Within r²SCAN, monoclinic Ga₂In₃P₂As₃ (space group C2, No. 5) is found to have a m_e* of 0.05 m_0.
Within DSH, tetragonal GeO₂ (germanium dioxide) (space group I4/m, No. 87) is found to have a theoretical smallest valence-to-conduction band gap at the same k-point of 6.915 eV. Measurements on GeO2 (rutile, P42/mnm) find a band gap of 4.68 eV.
scheelite-type ScVO4 (space group I41/a) (+1.5% biaxial strain in the (001) plane, other dimensions held) was studied in r²SCAN+D3(BJ) (remark: without LO-TO splitting), where its highest Γ-point phonon frequency equals 824 cm⁻¹. Experiment gives unstrained ScVO4 (I41/a) a highest zone-centre phonon of 826.1 cm⁻¹ (powder, Raman).
tetragonal Al₂GaInP₄ (space group P4̄2m, No. 111) was studied in PBEsol, where its lowest Γ-point phonon frequency excluding acoustic modes (imaginary reported as negative) equals 76.31 cm⁻¹.
Within HSE06, monoclinic Al₅Ag (space group C2/m, No. 12) is found to have a lowest Γ-point phonon frequency excluding acoustic modes (imaginary reported as negative) of 93.19 cm⁻¹.
Within PBEsol, CaCuAgSi2 (space group I-4m2) is found to have a lowest Γ-point phonon frequency excluding acoustic modes (imaginary reported as negative) of 106.0 cm⁻¹, a phonon contribution to the basal-plane electrical resistivity at 300 K of 9.699 micro-ohm cm, a phonon-limited electrical resistivity ρ_c at 300 K of 6.499 micro-ohm cm, an electron-phonon coupling strength λ of 0.225 and an electronic mean free path at T = 300 K of 17.25 nm.
Ni2CuZn4 (space group I4/mmm) was studied in r²SCAN+rVV10, where its mean atomic volume equals 13.0 Å³ per atom.
Within r²SCAN, Ge5Si3 (space group Pm) (+2.4% biaxial strain in the (001) plane) is found to have a length of lattice vector a of 6.643 Å, a cell length b of 4.024 Å, a c lattice constant of 6.736 Å, a ρ of 4.126 g/cm³, a mean NN distance of 2.417 Å and a shortest bond length from Si to its first coordination sphere of 2.396 Å.
rhombohedral AuLiH₂ (space group R3̄m, No. 166) (uniaxially strained by -2% along [112̄0]) was studied in LDA, where its mean atomic volume equals 9.7 Å³ per atom.
CrAs2 (space group P63/mmc) was studied in PET-OMat-S (machine-learned potential), where its formation energy equals -0.01 eV/atom.
monoclinic Hf₂S₃Se (space group Pm, No. 6) (-2.25% biaxial (100) strain at constant perpendicular cell length) was studied in rVV10 (remark: without LO-TO splitting), where its highest Γ-point phonon frequency equals 322 cm⁻¹.
trigonal CrSeTe (space group P3m1, No. 156) was studied in r²SCAN+rVV10, where its lowest Γ-point phonon frequency excluding acoustic modes (imaginary reported as negative) equals 112.7 cm⁻¹.
cubic PtMgZnSb (space group F4̄3m, No. 216) (at the lattice parameters of LiMgPtSb) was studied in PBEsol, where its electronic DOS in a window of about ±0.2 eV centered on the Fermi energy equals 0.447 states/eV per atom and its Fermi-surface average of v_F equals 7.592 10⁵ m/s.
Within HSEsol+SOC, orthorhombic W₃Mo₂C₅ (space group Amm2, No. 38) is found to have a theoretical bandgap energy of 0.00 eV.
Within r²SCAN, triclinic SnHfTe₃S (space group P1̄, No. 2) (remark: doubtful: it includes the strain energy of another functional's geometry) is found to have a HfSnS₄–HfSnTe₄ mixing energy (C2/m endmembers as reference) of 6.554 meV/atom.
trigonal Al₂Ni₃PdZr₂ (space group P3m1, No. 156) was studied in EAM (force field), where its lowest Γ-point phonon frequency excluding acoustic modes (imaginary reported as negative) equals 82.82 cm⁻¹.